Compound & Space group & System & measured & Functional & Remark & Result \\
\hline
MoTe4Br & P-1 & - & - & r2SCAN+D3(BJ) & - & electron effective mass m* 0.44 m_0 \\
Bi3SbS6 & - & 2D form & - & PBEsol+D3(BJ) & - & formation enthalpy -0.38 eV/atom \\
Ge5SiN8 & R-3m & - & - & PBE & - & V/N 9.9 Å³/atom \\
CuTaO3 & R-3c, #167 & - & - & MACE-MPA-0 (machine-learned potential) & - & elastic-constant Debye temperature TD 431.5 K \\
Pd & Fm-3m, #225 & - & volume 14.75 Å³/atom (diffraction) & PBEsol & - & V/N 14.6 Å³/atom \\
Cs2LaTa2O8 & P4/mmm, #123 & ε_[100] = -0.8%, uniaxial & - & PBE & - & c-axis length 15.46 Å; density 6.321 g cm⁻³; average nearest-neighbor distance ⟨dNN⟩ 2.311 Å; d_min(Cs–first shell) 3.245 Å; longest Cs bond length in the first coordination shell 3.355 Å; mean ε_trans 0.147 % \\
rhombohedral Sb & R-3m & -2% biaxial strain in the (0001) plane & unstrained Sb (R-3m): volume 30.20 Å³/atom (diffraction) & CHGNet 0.3.0 (machine-learned potential) & - & V/N 30.1 Å³/atom \\
CdAs2 & I4_122, #98 & (001) biaxial strain, ε∥ = +3%, ε⊥ = 0 & - & PBEsol & without LO-TO splitting & maximum zone-center phonon frequency (no LO-TO splitting) 245 cm⁻¹ \\
Pt2AuAg & P2/m & +5.4% shear strain between [010] and [001] & - & PBEsol & doubtful & avg. Fermi velocity vF 6.234 10⁵ m/s \\
Ga4Cl7 & R-3m, #166 & - & - & r2SCAN & - & V/N 27.1 Å³/atom \\
Cd2Pb3Se2Te3 & Cm, #8 & - & - & BLYP & doubtful: it includes the strain energy of another functional's geometry & formation enthalpy -0.44 eV/atom \\
VPO3 & - & sheet & - & HSE06 & doubtful & theoretical E_gap 0.64 eV \\
Sn2HfRuO6 & Fm-3m, #225 & - & - & r2SCAN & - & theoretical E_gap 0.00 eV \\
Si2CGe & P3m1, #156 & (0001) biaxial strain, ε∥ = +3%, ε⊥ = 0 & - & GFN1-xTB (tight binding) & - & density of states within about 0.4 eV of the Fermi energy 0.050 states/eV per atom; strain energy Es 21.59 meV atom⁻¹; mean in-plane stress (negative in compression) 6.573 GPa \\
ordered Ge0.5Si0.5O2 & I-4, #82 & - & - & PBEsol & - & theoretical smallest direct gap 4.812 eV \\
ordered Zr0.25Ti0.75N & R-3m, #166 & +0.8% (0001) biaxial strain & - & MACE-MPA-0 (machine-learned potential) & - & V/N 10.3 Å³/atom \\
ordered Ga0.25Al0.75P0.75As0.25 & Cm, #8 & - & - & PBE & doubtful & electron effective mass m* 0.34 m_0 \\
K3InCl6 & Fm-3m, #225 & at 3 GPa & - & HSE06@PBE & - & theoretical E_gap 5.55 eV \\
IrCu & P-6m2, #187 & +0.75% (0001) biaxial strain & - & PBE & - & V/N 13.6 Å³/atom \\
TaSiC2 & P3m1, #156 & P3m1-ordered, unlike-pair fraction 38% & - & r2SCAN & doubtful: it includes the strain energy of another functional's geometry & relative energy vs. the P3m1 ordering with 25% heteroatomic pairs 52.28 meV atom⁻¹ \\
Rb4ZrPtBr12 & P-3m1, #164 & - & - & SevenNet-0 (machine-learned potential) & - & formation enthalpy -1.43 eV/atom \\
ordered ZnS0.5Se0.5 & P-4m2, #115 & +2.4% (110) biaxial strain & - & PBE & - & a-axis length 3.942 Å; c-axis length 5.715 Å; density 4.527 g cm⁻³; average nearest-neighbor distance ⟨dNN⟩ 2.414 Å; d_min(Zn–first shell) 2.393 Å; longest Zn bond length in the first coordination shell 2.477 Å \\
AuCuO4Br2 & - & sheet & - & PBE & - & average nearest-neighbor distance ⟨dNN⟩ 1.774 Å; out-of-plane distance between the outermost atoms 2.990 Å; a-axis length 4.008 Å; b 7.304 Å; mean distance between the bromine site and the 2 closest atoms 2.496 Å \\
BaSnTi2O7 & Imma, #74 & - & - & SevenNet-0 (machine-learned potential) & - & V/N 12.8 Å³/atom \\
Pt3Cu & Pmmm, #47 & at 10 GPa & - & PBE & - & longest Cu bond length in the first coordination shell 2.732 Å; volume change -4.018 % \\
FeAs2F12 & I-42d, #122 & - & - & PBE+U & - & a-axis length 7.595 Å; c-axis length 15.45 Å \\
C14 TiMn2 & - & +1% (0001) biaxial strain & unstrained TiMn2 (P63/mmc): volume 13.38 Å³/atom (diffraction) & PBE & - & V/N 12.7 Å³/atom \\
MoSiC2 & P-4m2 & - & - & MACE-MPA-0 (machine-learned potential) & - & V/N 11.6 Å³/atom \\
MgZn5O6 & Cm & -3% uniaxial strain along [100], other dimensions held & - & PBE & - & theoretical smallest direct gap 1.232 eV \\
BaRuO3 & Cmmm & on the lattice of SrRuO3 & - & HSEsol & - & theoretical E_gap 0.00 eV \\
Ge3As4 & I-43d & - & - & SevenNet-l3i5 (machine-learned potential) & - & formation enthalpy 0.14 eV/atom \\
In2NP & P-4m2 & - & - & PBE & - & V/N 20.7 Å³/atom \\